Simulation summary

[PET-OMAD-S (machine-learned potential)] W4Hf5 (space group No. 139): shear modulus (Hill average) = 47.36 GPa, Young's modulus (Hill average) = 127.6 GPa, elastic constant C11 = 197.9 GPa, elastic constant C12 = 111.6 GPa, elastic constant C13 = 106.4 GPa, elastic constant C33 = 212.3 GPa
[WC] InAgLi2 (space group No. 216): volume = 17 Å³ per atom [lab value: volume 17.74 Å³/atom (diffraction)]
[MACE-MPA-0 (machine-learned potential)] TaLuN2O (space group No. 14): shear modulus (Hill average) = 75.00 GPa, Young's modulus (Hill average) = 197.5 GPa, Poisson's ratio (Hill average) = 0.317, longitudinal speed of sound in a polycrystal = 5.135 km/s, transverse speed of sound in a polycrystal = 2.659 km/s, elastic Debye temperature = 381.6 K
[GGA-PBEsol] Al3Ni2 (space group No. 194), at 6 GPa: calculated band gap = 0.0 eV
[SevenNet-l3i5 (machine-learned potential)] Cd4GeTe5 (space group No. 166): bulk modulus = 48 GPa
[GGA-PBEsol] Pt7Ge (space group No. 225), +2% uniaxial strain along [110]: density of states within about 0.2 eV of the Fermi level = 1.064 states/eV per atom, energy relative to the unstrained cell = 2.024 meV/atom, uniaxial stress, positive in tension = 2.206 GPa
[SG4] ReWNb2S8 (space group No. 38) (remark: doubtful: it includes the strain energy of another functional's geometry): formation energy = -0.9 eV per atom
[DFT-LDA] MgCa2Te3 (space group No. 71): hole mass (harmonic mean over directions) = 0.320 m_e, shear modulus (Hill average) = 28.06 GPa, Young's modulus (Hill average) = 70.39 GPa, Poisson's ratio (Hill average) = 0.255, longitudinal speed of sound in a polycrystal = 4.247 km/s
[PET-MAD-S 1.6+D3(BJ) (machine-learned potential)] Mg2SnS4 (space group I-42m) (remark: without LO-TO splitting): highest zone-center phonon frequency = 357 cm⁻¹ [lab value: Mg2SnS4 (Pnma): highest zone-centre phonon 400 cm⁻¹ (Raman)]
[GGA-PBEsol] FeZrH (space group No. 51): lowest optical phonon at the zone centre (negative if imaginary) = 137.1 cm⁻¹
[GGA-PBEsol] InRu4Zr5 (space group No. 123): volume = 18 Å³ per atom
[SG4] AlIn4P3Sb2 (space group No. 44) (remark: doubtful: it includes the strain energy of another functional's geometry): formation energy = -0.1 eV per atom